Ag4O5W [I4] by HSE06 => formation energy from the elements -0.9 eV/atom
CrPt8W3 [Cmmm] by r²SCAN+DMFT at 600 K with a fixed double counting => magnetic-ion contribution to the states at the poorer edge of the DMFT gap (0 if there is no gap or a wide band sets it) 0.00 %
CrF5OTc [Pc] by r²SCAN+U => computed smallest valence-to-conduction band separation at the same k-point 1.28 eV
Nb3Rh2As2 [I4/mmm] by r²SCAN+rVV10 => density ρ 9.26 g/cc, energy above the convex hull of competing phases 291 meV per atom, atomisation energy per atom 5.86 eV/atom, DOS at the Fermi level 0.40 per eV per atom
Cu5FeIn6O13 [P-6m2], element: Fe by PBEsol+U+V (U and V by linear response) => PBEsol+U+V max. site moment 3.75 μB
IrO6YZr [Pc] by r²SCAN => magnetic moment 0.0 Bohr magnetons per atom
Fe2S4V [P-3m1] by r²SCAN => magnetic moment 0.0 Bohr magnetons per atom
FeO4Os [P-42_1m] by r²SCAN => bulk modulus 219 GPa
Bi2CaO6 [P-31m] by r²SCAN => density ρ 6.93 g/cc, energy above the convex hull of competing phases 29 meV per atom, atomisation energy per atom 4.08 eV/atom
AlAsCd2S2 [Imm2] by r²SCAN+rVV10 => formation energy from the elements -0.8 eV/atom
O2SrTi [P4/nmm] by r²SCAN+U => formation energy from the elements -2.9 eV/atom
Re2SiTa [Fm-3m] by r²SCAN => V/N 15 A^3/atom
CdGa2O2 [P2_1/c] by r²SCAN+rVV10 => magnetic moment 0.0 Bohr magnetons per atom
BeN2Sn2 [P6_3/mmc] by r²SCAN+rVV10 => magnetic moment 0.0 Bohr magnetons per atom
Hg4PoTe3 [I-42m] by r²SCAN+rVV10 => density ρ 8.14 g/cc, energy above the convex hull of competing phases 8 meV per atom, atomisation energy per atom 1.74 eV/atom, DOS at the Fermi level 0.01 per eV per atom
InVO4 (indium orthovanadate) [Pmc2_1], no spin by r²SCAN => V/N 12 A^3/atom [experiment: InVO4 (Cmcm): volume = 13.53 Å³/atom (diffraction)]
H2K2OZn [Cmcm] by HSE06 => computed band gap 4.0 eV
AgCoF5 [C2/c] by r²SCAN+U => largest altermagnetic splitting between spin-up and spin-down bands 0.11 eV, average altermagnetic (AM) splitting of opposite-spin bands 0.021 eV, energy of the lowest non-altermagnetic order relative to the lowest altermagnetic order 12.7 meV per magnetic atom
Mg2MnRuN4 [I-4m2] by r²SCAN => largest atomic magnetic moment 3.01 μB, spontaneous magnetization 0.14 T, Fermi-level spin polarization magnitude 85 %, lowest energy among non-FM spin configurations, referenced to FM -67.5 meV per magnetic atom
N4Ti2Zr [P4_122] by r²SCAN => V/N 12 A^3/atom
Ag4Cu3F10 [Immm] by r²SCAN+U => largest atomic magnetic moment 0.80 μB, spontaneous magnetization 0.00 T
NiCoTe3 [C2/m] by r²SCAN+rVV10 => computed band gap 0.0 eV
CoCrSi4ThY(012) slab [Pmmn] by r²SCAN => surface energy γ 1.7 J/m2
Al2Be6O9 [P-31m] by r²SCAN => bulk modulus 211 GPa